Computed values

monoclinic YInSc2Al2N6 [Cm], +1.5% shear strain between [001] and [010] by DD-RSH-CAM -> computed band-gap energy 2.48 eV
hexagonal HfNiP [P-6m2], -2.4% biaxial strain in the (0001) plane by DFT-r2SCAN -> volume per atom 14.0 Å³/atom
tetragonal CrMn2Ni [P4/mmm] by LAK -> density of states within about 0.2 eV of the Fermi energy 1.137 states/eV per atom, Fermi-surface average of vF 2.058 10⁵ m/s, spin polarization near the Fermi level 6.47 %, highest spin magnetic moment among all atomic sites 3.609 Bohr magnetons
CuAu-I-type IrMn, +0.75% uniaxial strain along [001] by DFT-r2SCAN -> mean ε_trans -0.252 %
rhombohedral Sc3In3GaN7 [R3m] by r2SCAN+D3(BJ)-ATM (remark: doubtful: it includes the strain energy of another functional's geometry) -> E_form -0.96 eV/atom
cubic FeGe [Pm-3m] by DFT-HSE06 -> density of states within about 0.4 eV of the Fermi energy 0.137 states/eV per atom, max. Γ phonon freq. (computed cell) 313.4 cm-1
tetragonal Hf4CN3 [I4/mmm] by OFR2 -> density of states within about 0.2 eV of the Fermi energy 0.259 states/eV per atom
tetragonal SrMgZnN2 [I4mm] by DFT-r2SCAN -> volume per atom 16.2 Å³/atom
hexagonal ordered Sc2In0.5Al0.5 [P-6m2] by MACE-MPA-0 (machine-learned potential) -> volume per atom 22.4 Å³/atom
orthorhombic Ta2Nb2AsN3 [Pmm2] by DFT-HSE06 -> computed minimum direct energy gap 0.783 eV
monoclinic PbS [P21/m], at 3 GPa by DFT (LDA) -> minimum optical phonon frequency ω_min at the Γ point (imaginary modes negative) 39.39 cm-1
tetragonal Li4OBr2 [I4/mmm], +0.75% uniaxial strain along [110] by DFT-HSE06 -> minimum optical phonon frequency ω_min at the Γ point (imaginary modes negative) 84.21 cm-1
monoclinic Pb2ZnSn3Se6 [C2/m], on the lattice of Pb2CdSn3Se6 by r2SCAN0 -> computed band-gap energy 1.35 eV
hexagonal RbBeP [P-6m2] by PET-OMAD-S (machine-learned potential) -> single-crystal elastic constant C44 20.75 GPa, polycrystalline Poisson's ratio ν (Hill average) 0.180, polycrystalline longitudinal sound velocity 5.246 km/s, polycrystalline shear wave velocity 3.277 km/s, Debye temperature from elastic constants 385.5 K
In2Ti2O7 [C2/m], -2% biaxial strain in the (001) plane by DFT-PBEsol -> computed band-gap energy 3.22 eV
Ba2SnO4 [P21/m] by rigid-ion Morse (force field) -> volume per atom 20.5 Å³/atom [measured: Ba2SnO4 (I4/mmm): volume = 16.17 Å³/atom (diffraction)]
orthorhombic AuCu4InSn2 [Pmm2] by optB86b-vdW (remark: doubtful: it includes the strain energy of another functional's geometry) -> energy relative to the composition-weighted average of AuCu4Sn3 and AuCu4In3 in their Pmm2 forms 4.121 meV atom⁻¹
cubic Co4Hf3Ga [Im-3m] by HSE12 -> computed band-gap energy 0.00 eV
monoclinic AgGa2Zn5 [C2/m], on the lattice of AgGa2Al5 by DFT-PBEsol -> density of states within about 0.2 eV of the Fermi energy 0.313 states/eV per atom
tetragonal Ni2PdIn [P4/mmm] by SevenNet-l3i5 (machine-learned potential) -> bulk elastic modulus 137 GPa
hexagonal Zr6BSi2 [P-62m] by DFT-PBEsol -> computed band-gap energy 0.00 eV
B20 RuGe, +1% uniaxial strain along [111] by DFT-PBEsol -> volume per atom 14.1 Å³/atom
Rh5Zn [Cmmm] by r2SCAN+SOC -> computed band-gap energy 0.00 eV
trigonal Cr2MoVN4 [P3m1], +2.4% biaxial strain in the (0001) plane by TM -> computed band-gap energy 0.00 eV
MgAuZn [Pm], on the lattice of MgRhZn by HISS -> computed band-gap energy 0.00 eV
orthorhombic MnCo2Sn3 [Cmmm] by DFT-PBEsol -> net spin moment 0.53 μ_B/atom
hexagonal SnZnSe2 [P63mc] by SCAN+rVV10 -> effective mass of electrons 0.29 m_0
low-pressure Mg3BN3, +1.5% biaxial strain in the (0001) plane by rVV10 -> strain energy Es 3.585 meV atom⁻¹, average in-plane stress (tensile positive) 2.934 GPa
rhombohedral WSSe [R3m] by DFT (LDA) -> volume per atom 18.1 Å³/atom
trigonal ordered Mg0.25Cd0.5Hg0.25Se [P3m1] by DFT-r2SCAN -> mass density 5.595 g cm⁻³, mean NN distance 2.631 angstrom, unit-cell edge length a 4.320 angstrom, lattice parameter c 14.06 angstrom, ⟨d⟩ from the Se site to its 4 NNs 2.643 angstrom
ZrAuGa2 [P4/mmm] by DFT-r2SCAN -> minimum optical phonon frequency ω_min at the Γ point (imaginary modes negative) 59.63 cm-1
trigonal BaLuO6I [P312], +3% biaxial strain in the (0001) plane, other dimensions held by DFT-HSE06 -> minimum optical phonon frequency ω_min at the Γ point (imaginary modes negative) 75.76 cm-1